Computed values

BeHg3Se4 [I-42m]
functional: r2SCAN+rVV10
crystal density: 7.59 g/cm3
energy above the lowest-energy combination of other phases: 38 meV atom⁻¹
cohesive energy per atom: 2.50 eV per atom

MnP-type NiSi
functional: r²SCAN
shear modulus of elasticity: 92 GPa
E-modulus: 236 GPa
measured: NiSi (Pnma): Young's modulus = 132 GPa (average for polycrystalline thin film)

AlB2-type B2Ta
functional: optB86b-vdW
net spin moment: 0.0 μB/atom

O9S2Sb2 [P41212]
functional: a photodiode's simulation (drift-diffusion, with HSE06's gap and AMSET on r2SCAN's bands)
remark: for evenly absorbed light, since the calculation absorbs none
PD bandwidth: 0.21 GHz
saturation current density J_sat: 150.3 A/cm²

Ba3In2O6 [I4/mmm]
functional: r²SCAN
crystal density: 6.40 g/cm3
energy above the lowest-energy combination of other phases: -16 meV atom⁻¹
cohesive energy per atom: 4.94 eV per atom

HfO2 [Pbcn], temperature: 300
functional: r²SCAN
lattice contribution to the thermal conductivity at 300 K, maximized over direction (Boltzmann equation, r2SCAN functional): 15.15 W/(m·K)
isotope-pure κph at T = 300 K, averaged over directions (BTE, r2SCAN): 13.37 W/(m·K)
four-phonon scattering fraction for heat-carrying modes at 300 K from the Boltzmann transport equation with r2SCAN: 3.5 %
thermal-conductivity-weighted median phonon mean free path at 300 K from r2SCAN BTE calculations: 43.2 nm
BTE-calculated LTC along the a axis at 300 K using r2SCAN: 14.94 W/(m·K)
b-axis lattice thermal conductivity at 300 K from the Boltzmann transport equation with r2SCAN: 9.67 W/(m·K)
measured: HfO2 (phase not stated): thermal conductivity = 1.73 W/(m K) (ceramic, density 9.0 g/cm3)

Ag2BeGeO4 [I-4]
functional: AMSET without the carriers' screening of phonons (r2SCAN's bands fitted to HSE06's, with spin-orbit coupling)
relative contribution of polar optical phonons to hole scattering in the pure crystal at 300 K: 82 %
AMSET peak σS² along the most favorable axis divided by σS² along the least favorable axis at equal p-type doping and 300 K: 9.6
AMSET best-axis power factor S²σ at optimal hole doping at 300 K: 5.7 μW/(cm K²)
AMSET electrical conductivity at 300 K for a hole concentration of 10¹⁹ cm⁻³: 2 S/cm
hole drift mobility μ computed using AMSET at a carrier density of 10¹⁹ cm⁻³ and 300 K: 1 cm² V⁻¹ s⁻¹

Cu3Ru4O12 [Im-3], (301) surface
functional: r²SCAN
specific surface energy: 1.5 J m⁻²

wurtzite MgSe [P63mc], temperature: 300
functional: Boltzmann equation in PET-MAD, on a structure that the potential relaxed and DFT didn't
average κL at 300 K (MLIP, BTE): 22.96 W/(m·K)
phonon thermal conductivity in the direction of highest conductivity at 300 K from Boltzmann transport calculations with an ML potential: 25.51 W/(m·K)
Boltzmann-transport lattice thermal conductivity κl along the poorest-conducting direction at 300 K from a machine-learned force field: 21.68 W/(m·K)
lattice thermal conductivity anisotropy ratio κ_max/κ_min at 300 K (BTE, machine-learned potential): 1.18
MLIP-BTE average κ_lat at 300 K with no isotope scattering: 25.14 W/(m·K)
mean relative phonon linewidth at 300 K (BTE, machine-learning potential): 0.74 %

selenospinel CuRh2Se4, (310)-oriented surface
functional: r2SCAN+rVV10
specific surface energy: 1.0 J m⁻²

AuO8RbS2 [P-1]
functional: HSE06+D3
theoretical E_gap: 3.6 eV

Ca3UN4 [I4/mmm]
functional: Meep, on r2SCAN with the gap of HSE06
wire-grid PER at 193 nm: 32.8 dB
transmission of the wire grid at 193 nm: 28 %

tetragonal Mg2O4Ti
functional: r2SCAN+U
crystal density: 3.54 g/cm3
energy above the lowest-energy combination of other phases: 4 meV atom⁻¹
measured: density = 3.52 g/cm³ (tetragonal)

PbFCl-type FLaSe
functional: HSE06
theoretical E_gap: 2.0 eV
measured: band gap = 2.3 eV (powder, diffuse reflectance)

GeS4Zn2 [I-4], temperature: 300
functional: Boltzmann equation in PET-MAD, on a structure that the potential relaxed and DFT didn't
relative coherence contribution to the lattice thermal conductivity at 300 K (BTE, machine-learned potential): 0.73 %
proportion of heat-carrying phonon scattering due to 4-phonon interactions at 300 K (Peierls-Boltzmann equation, machine-learning force field): 6.8 %
phonon mean free path at 50% cumulative lattice thermal conductivity at 300 K (BTE, machine-learning potential): 135.4 nm
κph(300 K) along a from Boltzmann transport with a machine-learned force field: 10.82 W/(m·K)
b-axis lattice thermal conductivity at 300 K (machine-learned interatomic potential, phonon BTE): 10.82 W/(m·K)
c-axis lattice thermal conductivity at 300 K from the Boltzmann transport equation with a machine-learned potential: 10.54 W/(m·K)

Fe5Ir [Cmmm]
functional: r²SCAN
crystal density: 10.55 g/cm3
energy above the lowest-energy combination of other phases: 2 meV atom⁻¹
cohesive energy per atom: 5.19 eV per atom
electronic DOS g(EF): 0.47 per eV per atom

Cd8S7Te [F-43m]
functional: HSE06
theoretical Eg (with SOC): 1.52 eV
crystal density: 4.89 g/cm3
energy above the lowest-energy combination of other phases: 26 meV atom⁻¹

Cd2FeO6Sb [P21/c]
functional: r²SCAN
shear modulus of elasticity: 81 GPa
E-modulus: 213 GPa

Sm2MgGe2 [P4/mbm]
functional: r2SCAN, from the optical spectrum
conduction-electron plasma energy: 2.56 eV

corundum-type O3V2
functional: r²SCAN
average volume per atom: 10 A^3/atom
measured: volume = 9.88 Å³/atom (diffraction)

AlN2Sc3 [P63/mmc], element: Al, at: M
functional: r2SCAN, harmonic
lowest optical phonon frequency ω_opt(Γ) in r2SCAN (< 0 if imaginary): 67 cm^-1
frequency of the top phonon branch at Γ at the r2SCAN level, ignoring LO-TO splitting: 566 cm^-1
minimum r2SCAN phonon frequency at cell-doubling zone-boundary points (negative if imaginary): 42 cm^-1
frequency of the most unstable phonon mode from r2SCAN (negative, or 0 if all modes are stable): 0 cm^-1
maximum phonon energy ħω_max (r²SCAN): 580 cm^-1
centre of gravity of the r²SCAN vibrational density of states: 323 cm^-1

BaMg2Si2 [I4/mmm]
functional: r²SCAN
phonon-limited resistivity along the most conductive direction at 300 K: 59.05 micro-ohm cm

In2GeS [P-4m2], (111) surface
functional: r2SCAN+rVV10
specific surface energy: 0.7 J m⁻²

Sc5GeS5 [C2/m]
functional: PBEsol
phonon-limited resistivity along the most conductive direction at 300 K: 22.11 micro-ohm cm
maximum-to-minimum directional resistivity ratio: 1.26
phonon contribution to the electrical resistivity at 77 K (Ziman formula): 2.29 micro-ohm cm
phonon-limited temperature coefficient of resistivity α (300 K): 0.400 % per K
Drude transport lifetime τtr at T = 300 K: 21.8 fs
unscreened plasma energy ħω_p calculated with the PBEsol functional: 3.01 eV

orthorhombic As2Si [Pbam]
functional: r2SCAN+rVV10
bulk modulus K: 26 GPa

O4VZr [C2/c]
functional: r2SCAN+U
net spin moment: 0.0 μB/atom

CrLaO6Te [P-31c], (2-1-12)-oriented surface
functional: r²SCAN
specific surface energy: 1.2 J m⁻²

GeO8Zr3 [I-42m]
functional: G₀W₀@r2SCAN, with spin-orbit coupling where it matters, at 300 K
DOS mass of holes mdh from G0W0 quasiparticle bands: 3.62 m0

gittinsite (CaO7Si2Zr), temperature: 300, mass of: Ca, mass: 10.0
functional: Boltzmann equation in the hybrid HSE06, with Ca's mass set to 10
proportion of lattice thermal conductivity due to interband phonon tunnelling at 300 K (Boltzmann transport, HSE06, modified mass for one element): 12.54 %
4ph share of the total scattering rate of heat-carrying phonons at 300 K (HSE06 phonon BTE, mass substitution on one element): 17.1 %
κL-weighted median phonon MFP at 300 K (HSE06 BTE, one element's atomic mass modified): 14.4 nm
κL along a at 300 K (HSE06 BTE, one element's mass changed): 3.62 W/(m·K)
b-axis lattice thermal conductivity κ_lat at 300 K with mass substitution on one element (HSE06, phonon BTE): 3.07 W/(m·K)
c-axis κL at 300 K (HSE06, phonon BTE, one element's mass modified): 4.85 W/(m·K)

CoTaTe5 [Cmcm]
functional: r2SCAN+rVV10
crystal density: 8.01 g/cm3
energy above the lowest-energy combination of other phases: 25 meV atom⁻¹
cohesive energy per atom: 3.95 eV per atom
electronic DOS g(EF): 0.40 per eV per atom

Ge2O7Sm2 [C2/m]
functional: HSE06
remark: 4f moments left out
net spin moment: 0.0 μB/atom

C2NbTa [C2/m]
functional: r²SCAN
crystal density: 11.06 g/cm3
energy above the lowest-energy combination of other phases: 18 meV atom⁻¹
cohesive energy per atom: 8.07 eV per atom
electronic DOS g(EF): 0.34 per eV per atom